With DFT (PBEsol), we obtain for Li3GdAs2 (space group P-3m1) a lattice constant a of 4.210 Å, a c lattice constant of 6.730 Å, a density ρ of 5.270 g/cm³ and a mean nearest-neighbour distance of 2.614 Å.

Calculations on Mo<sub>2</sub>GaC (space group R3m) with optPBE-vdW yield an E<sub>form</sub> of -0.14 eV per atom.

Calculations on K<sub>2</sub>HgSiS<sub>3</sub>Se (space group Cm) with DFT (PBEsol) yield an E<sub>form</sub> of -0.81 eV per atom.

With LDA (VWN), we obtain for ScSe (space group P-6m2) an in-plane ρλ product of 9.381 10⁻¹⁶ Ω m² and a ρλ product along [001] of 13.39 10⁻¹⁶ Ω m².

Calculations on CaInSnH (space group P3m1) with HISS yield a computed E<sub>g</sub> of 0.75 eV.

With rigid-ion Morse (force field), we obtain for polar orthorhombic ZrO<sub>2</sub> (+1% (010) biaxial strain) a strain energy per atom of 3.691 meV atom⁻¹ and an average in-plane normal stress (+ tensile, − compressive) of 5.075 GPa.

Calculations on Ba<sub>2</sub>PtAl<sub>2</sub> (space group R-3m) with MACE-MPA-0 (machine-learned potential) yield a bulk modulus K of 14 GPa.

With DFT (PBEsol), we obtain for In<sub>3</sub>Ga<sub>4</sub>P<sub>4</sub>As<sub>3</sub> (space group R3m) a volume per atom of 23.4 Å³ per atom.

With BEEF-vdW, we obtain for Te<sub>2</sub>P<sub>2</sub>S (space group R-3m) a volume per atom of 24.4 Å³ per atom.

With DFT (PBEsol), we obtain for AgGa2S3I (space group Cm) a lowest q = 0 optical phonon frequency ν<sub>opt</sub> (minus sign if imaginary) of 26.29 cm^-1.

With DFT (PBEsol), we obtain for Mg<sub>2</sub>Si<sub>2</sub>P<sub>3</sub>Bi (space group C2) a volume per atom of 23.0 Å³ per atom.

Calculations on CaSn<sub>2</sub>Te<sub>3</sub> (space group P-3m1) with MACE-MPA-0 (machine-learned potential) yield a G<sub>VRH</sub> of 21.10 GPa, a VRH Young's modulus of 53.28 GPa, a C<sub>11</sub> of 62.95 GPa, a C<sub>12</sub> of 18.81 GPa, a C<sub>13</sub> of 28.57 GPa and a C<sub>33</sub> of 59.58 GPa.

Calculations on CoNi<sub>7</sub> (space group Cmmm) with r2SCAN meta-GGA (remark: doubtful: the run may have ended in a false, metastable or unconverged electronic or spin state) yield an electron spin polarization in an energy window around E<sub>F</sub> of -67.08 %, a highest Γ-point phonon frequency of the simulation cell of 305.8 cm^-1 and a largest on-site spin moment of 2.067 μB.

With PET-OMAD-S (machine-learned potential), we obtain for AgBiTe<sub>2</sub> (space group R-3m) a C<sub>44</sub> of 26.50 GPa, a Poisson's ratio (Hill) of 0.339, a longitudinal acoustic velocity (polycrystalline average) of 2.974 km/s, a S-wave velocity of the polycrystalline material of 1.468 km/s and an elastic-constant Debye temperature T<sub>D</sub> of 161.3 K.

Calculations on Y5SbP4 (space group Immm) (+6.75% shear strain between [010] and [001]) with r2SCAN meta-GGA (remark: without LO-TO splitting) yield a highest optical phonon frequency at Γ of 306 cm^-1.

With PET-MAD-S 1.6 (machine-learned potential), we obtain for cubic SnO<sub>2</sub> (space group Pa-3) (+0.5% axial strain in the [111] direction) (remark: without LO-TO splitting) a highest optical phonon frequency at Γ of 660 cm^-1. In experiments on unstrained SnO2 (rutile, P42/mnm), the highest zone-centre phonon is 779.2 cm⁻¹ (powder, Raman).